- wurtzite ZnPo, (0001)-plane biaxial strain: +2%: r2SCAN0 calculated E$_{g}$ 1.31 eV
- W [Im-3m], -1.5% uniaxial strain along [111]: r2SCAN cell volume per atom 15.9 Å3/atom; vs expt.: unstrained W (Im-3m): volume = 15.85 Å³/atom (diffraction)
- YGa$_{2}$ScN$_{4}$ [Pmm2, #25]: MVS median energy of optical transitions 6.504 eV
- Au6CdPb [Pmm2]: MS-PBEl cell volume per atom 18.8 Å3/atom
- CsUTiTe5 [Pmma], +1.6% biaxial strain in the (001) plane: r2SCAN magnetization M 0.26 μB/atom
- PdRu$_{3}$Mn$_{8}$ [P4/mmm, #123]: PBEsol (remark: doubtful) softest optical mode frequency at q = 0 (negative if unstable) 69.81 1/cm
- CoIr$_{2}$Zr [P4/mmm, #123]: HSE06 D(E) averaged from about 0.2 eV below to about 0.2 eV above E$_{F}$ 0.462 states/eV per atom, mean Fermi speed 5.973 10⁵ m/s, Hill shear modulus 155.4 GPa, VRH Young's modulus 390.1 GPa, elastic modulus C$_{11}$ 427.4 GPa, elastic modulus C$_{12}$ 158.1 GPa
- Hf2PdN [Cmcm], +1% uniaxial strain along [100]: PBEsol cell volume per atom 14.7 Å3/atom
- SrBaPCl [R3m, #160]: HSE06 calculated E$_{g}$ 2.09 eV
- LaSb [P4/mmm], on the lattice of PuSb: r2SCAN (remark: without LO-TO splitting) highest Γ-point phonon frequency 159 1/cm
- V8N [P42/mnm]: optB86b-vdW D(E) averaged from about 0.4 eV below to about 0.4 eV above E$_{F}$ 1.044 states/eV per atom
- Mg$_{2}$CaS$_{3}$ [C2/m, #12]: PBEsol hole conductivity effective mass (directional harmonic mean) 0.561 m0, Hill shear modulus 46.46 GPa, VRH Young's modulus 114.5 GPa, ω$_{max}$(Γ) of the simulation cell 329.2 1/cm, energy per atom referenced to the Immm atomic arrangement -8.784 meV per atom, Poisson's ratio (Hill) 0.232
- AgAuO$_{2}$ [R-3m, #166]: LDA softest optical mode frequency at q = 0 (negative if unstable) 79.26 1/cm
- HfCdN$_{2}$ [P3m1, #156]: r2SCAN+D3(BJ)-ATM m$_{e}$* 0.23 m0
- CoTi$_{4}$Zr [P4/mmm, #123]: HSE06 magnetization M 0.06 μB/atom
- Ga$_{5}$N$_{2}$P$_{2}$As [Imm2, #44], -1% [010] uniaxial strain: r2SCAN (remark: doubtful) hole conductivity effective mass (directional harmonic mean) 0.227 m0
- Ce$_{2}$GeCl$_{2}$ [P-3m1, #164], under an applied pressure of 2 GPa: r2SCAN+D3(BJ) magnetization M 0.38 μB/atom
- RbKLiAs [P21/m]: HSE06 (remark: doubtful) hole conductivity effective mass (directional harmonic mean) 3.217 m0
- Mn2V3Pt2Ni3 [P4/mmm]: PBEsol elastic modulus C$_{13}$ 155.7 GPa, elastic modulus C$_{33}$ 310.7 GPa, elastic modulus C$_{44}$ 130.1 GPa, maximum atom-resolved spin moment 3.098 μ_B, Poisson's ratio (Hill) 0.289, v$_{L}$ (polycrystal) 5.357 km/s
- ZnAl2Se4 [R-3m], +2% biaxial strain in the (0001) plane: r2SCAN+D3(BJ) cell volume per atom 23.9 Å3/atom; vs expt.: unstrained ZnAl2Se4 (I-4): volume = 23.58 Å³/atom (diffraction)
- Pt$_{2}$CoFe$_{9}$ [C2/m, #12], (001)-plane biaxial strain: +4.5%: PBEsol lattice parameter a 8.553 Å, unit-cell edge length b 6.024 Å, lattice constant c 6.289 Å, density 10.39 g cm⁻³, mean nearest-neighbor separation 2.443 Å, minimum distance from Fe to its nearest neighbors 2.388 Å
- IrPt$_{9}$Mg$_{2}$ [P4/mmm, #123]: HSE06 D(E) averaged from about 0.4 eV below to about 0.4 eV above E$_{F}$ 0.518 states/eV per atom, spin polarization P close to the Fermi level -3.96 %
- CuAuK$_{4}$AsP [Cm, #8]: N12 m$_{e}$* 0.43 m0
- CdCu$_{2}$SiS$_{4}$ [Pmn2$_{1}$, #31], under an applied pressure of 5 GPa: PBEsol strong optical absorption onset E$_{onset}$ at 10 μm⁻¹ 2.815 eV, reflectance at 589 nm 27.37 %, n(589 nm) 3.190, imaginary part of the refractive index at 589 nm 0.115, n(193 nm) 2.231, imaginary part of the refractive index at 193 nm 1.696
- Fe5PtPdNi3 [Amm2]: HSE12s calculated E$_{g}$ 0.00 eV
- Pb$_{3}$PdSr [I4mm, #107]: WC (remark: doubtful) D(E) averaged from about 0.2 eV below to about 0.2 eV above E$_{F}$ 0.388 states/eV per atom
- Mn$_{3}$Na$_{2}$Cl$_{8}$ [R-3m, #166], FM configuration: HSE06 calculated E$_{g}$ 4.75 eV
- ZrCu$_{2}$Tl$_{2}$Se$_{4}$ [C2/m, #12]: HSE06 (remark: doubtful: it includes the strain energy of another functional's geometry) formation energy -0.81 eV per atom
- CdClI [P-1, #2], 58% unlike-species pairs, Cm ordering: r2SCAN+D3(BJ) energy per atom referenced to the C2/m atomic arrangement 13.52 meV per atom
- AlFe$_{3}$Ge$_{2}$ [P6/mmm, #191], moments aligned ferromagnetically: PBEsol+SOC magnetization M 0.69 μB/atom
- Rb2FeO4 [Cmcm], spins ferromagnetic: HSE06 magnetization M 0.29 μB/atom
- CTe$_{2}$ [Pnma, #62]: HSE06+D3 density 3.880 g cm⁻³, mean nearest-neighbor separation 1.898 Å, unit-cell edge length b 7.524 Å, lattice constant c 6.493 Å, mean distance between the Te site and its first-shell neighbors 1.898 Å